Simulation summary

In₂Ga₃P₂As₃ in Imm2, No. 44 by GGA-PBE -> cell volume per atom 24.8 A^3/atom
Mg₃CdO₄ in Pm3̄m, No. 221, -1% biaxial strain parallel to (110) by GGA-PBEsol -> cell volume per atom 10.5 A^3/atom
Zn₂SeTe in P3m1, No. 156, -0.75% biaxial strain parallel to (112̄0) by PET-OMat-S (machine-learned potential) -> cell volume per atom 26.4 A^3/atom
wurtzite InSb in P6₃mc, No. 186 by r2SCAN meta-GGA -> cell volume per atom 35.2 A^3/atom [lab value: InSb (F-43m): volume = 33.98 Å³/atom (diffraction)]
Ta2NbGe3 in P-3m1 by DFT-LDA -> cell volume per atom 17.2 A^3/atom
Na₂Mn₃O₇ in P1̄, No. 2 by PBE+U -> cell volume per atom 12.0 A^3/atom [lab value: volume = 11.43 Å³/atom (diffraction)]
SbBP₂ in P4̄m2, No. 115 by GGA-PBEsol -> cell volume per atom 17.7 A^3/atom
GeS in R3m, +1% uniaxial strain along [0001] by GGA-PBE -> cell volume per atom 21.2 A^3/atom [lab value: unstrained GeS (Pnma): volume = 20.48 Å³/atom (diffraction)]
Hf₃ZrO₈ in Pmm2, No. 25, -1.6% biaxial strain parallel to (001) by GGA-PBE -> cell volume per atom 11.0 A^3/atom
Ag₂BiPO₆ in R3, No. 146 by MACE-MPA-0 (machine-learned potential) -> cell volume per atom 13.4 A^3/atom
Lu₂Mn₆Rh₃C₆ in P6/mmm, No. 191 by GGA-PBE -> cell volume per atom 11.7 A^3/atom
LuScAuGa in F4̄3m, No. 216 by GGA-PBEsol -> cell volume per atom 19.9 A^3/atom
MnFe₂Pt in P6̄m2, No. 187 by MACE-MPA-0 (machine-learned potential) -> cell volume per atom 12.7 A^3/atom
Zn₅S₄Se in R3m, No. 160, under uniaxial strain of -1.5% in the [112̄0] direction by PET-OMAD-S (machine-learned potential) -> cell volume per atom 19.7 A^3/atom
SnGe in I4̄m2, No. 119, +0.8% biaxial strain parallel to (001) by PET-MAD-S 1.6 (machine-learned potential) -> cell volume per atom 29.3 A^3/atom
CaPtCdSn in Amm2, -3% biaxial strain in the (010) plane by GGA-PBEsol -> cell volume per atom 21.2 A^3/atom